Calculated properties

crystal	symmetry	case	functional	remark	result	observed
YHfNi2	P4/mmm	on the lattice of YHfIr2	revTPSS	-	theoretical electronic band gap 0.00 eV	-
Ag2SnWO6	R3	-	M06-HF	-	theoretical electronic band gap 9.89 eV	-
Ti3TaCN	Amm2	-	optB88-vdW	-	DOS within ~0.2 eV of EF 0.449 states/eV per atom	-
LaTiAl2O6	P-3m1	on the lattice of LaLuAl2O6	GGA-PBEsol	-	net magnetic moment μ 0.10 Bohr magnetons per atom	-
Nb2MoWS6Se2	P1	-2% biaxial strain in the (001) plane	LDA	-	DOS within ~0.4 eV of EF 0.488 states/eV per atom	-
MgSnF6	P312	-	PET-MAD-S 1.6 (machine-learned potential)	-	lowest optical phonon frequency at Γ (imaginary shown as negative) 136.2 cm-1	-
Pd5Ag2Cu2Sn3	Imm2	+2.4% uniaxial strain along [001]	HISS	-	DOS within ~0.4 eV of EF 0.272 states/eV per atom	-
Nb5C4N	R-3m	at 10 GPa	r2SCAN+SOC	-	cell volume per atom 10.8 Å3/atom	-
CuFe5Se8	F-43m	-	GGA-PBEsol	doubtful	crystal density 6.840 g cm⁻³; avg. NN distance rNN 2.273 angstrom; a-axis length 9.818 angstrom; first-shell ⟨d⟩ at the Fe site 2.362 angstrom	-
barium lithium orthosilicate	I-42m	+2% biaxial strain in the (100) plane, other dimensions held	TASK	-	conduction-band effective mass 0.69 mₑ	-
RuNiGe2Si2	R-3m	-	MVS	-	DOS within ~0.2 eV of EF 0.365 states/eV per atom	-
Hf3NbO8	Cmmm	-	HSE06	-	DOS within ~0.4 eV of EF 0.253 states/eV per atom	-
Ti3Ru2Ir	I4/mmm	I4/mmm order with 56% unlike pairs	r²SCAN	-	DOS within ~0.4 eV of EF 0.861 states/eV per atom; energy relative to the P4/mmm ordering -4.900 meV/atom	-
Cu2HPTe4	P1	-	GGA-PBEsol	-	ΔEf 0.10 eV atom⁻¹	-
AuCu4In	Cmmm	-	r²SCAN	-	cell volume per atom 14.0 Å3/atom	-
MgCrCo2B4	Pmmm	-	SevenNet-0 (machine-learned potential)	without LO-TO splitting	highest-frequency Γ mode without LO–TO splitting 901 cm-1	-
Pt2Fe5Pd3	P2/m	-	GGA-PBEsol	-	net magnetic moment μ 1.61 Bohr magnetons per atom	-
WAlO4	Cmmm	-0.75% biaxial strain in the (001) plane	GGA-PBEsol	-	DOS within ~0.2 eV of EF 0.216 states/eV per atom; strain energy Es 1.778 meV/atom; mean in-plane stress (negative in compression) -3.893 GPa	-
alpha-niobium(IV) oxide	-	-	SevenNet-l3i5 (machine-learned potential)	-	cell volume per atom 12.2 Å3/atom	volume = 11.72 Å³/atom (diffraction)
Mn2Co3NiAu2N	Fmm2	-2.25% biaxial strain in the (001) plane	r²SCAN	-	distance from cobalt to the furthest atom in its first coordination sphere 2.031 angstrom; lattice strain perpendicular to the (001) planes 2.259 %	-
full-Heusler MnRu2Sb	-	-	HISS	-	theoretical electronic band gap 0.00 eV	-
FeNiF6	R-3	-	SevenNet-0 (machine-learned potential)	doubtful: it relaxed to a cell whose proportions differ from the given one's by over 8%	cell volume per atom 14.4 Å3/atom	-
TiMoN2	P63/mmc	+2.25% shear strain between [1-100] and [0001]	LAK	-	DOS within ~0.2 eV of EF 0.423 states/eV per atom	-
In2Al3PAs4	Imm2	+1% biaxial strain in the (001) plane	evGW@r2SCAN	-	theoretical electronic band gap 1.91 eV	-
Ga4Al4Te3SeS4	P3m1	-	HSE06+D3	doubtful	directionally averaged hole effective mass (harmonic mean) 0.283 mₑ	-
FePt6Au	I4/mmm	-	BEEF-vdW	-	theoretical electronic band gap 0.00 eV	-
C6H7N3O3	P21/c	+1.6% biaxial strain in the (001) plane	PET-OMat-S+D3(BJ) (machine-learned potential)	-	cell volume per atom 9.5 Å3/atom	unstrained C6H7N3O3 (P21/c): volume = 9.46 Å³/atom (173 K, diffraction)
CaAg2GeS4	I-42m	-1.5% uniaxial strain along [001]	HSE06	-	theoretical electronic band gap 1.08 eV	-
Mo2CrTaN4	P-3m1	on the lattice of Mo2CrRuN4	r²SCAN	-	K0 401 GPa	-
MnPd2Zn	Fm-3m	-	r²SCAN	-	cell volume per atom 14.6 Å3/atom	-
MgNi5Sn	P4/mmm	-	rVV10	-	ΔEf -0.03 eV atom⁻¹	-
Rh2CoPb	I4/mmm	-	GGA-PBEsol	-	DOS within ~0.2 eV of EF 1.107 states/eV per atom; mean Fermi velocity ⟨vF⟩ 2.525 10⁵ m/s; spin polarization around the Fermi energy -53.91 %; maximum site-projected spin moment 1.720 Bohr magnetons; μ_orb of the most magnetic element 0.147 Bohr magnetons; Voigt–Reuss–Hill shear modulus 59.82 GPa	-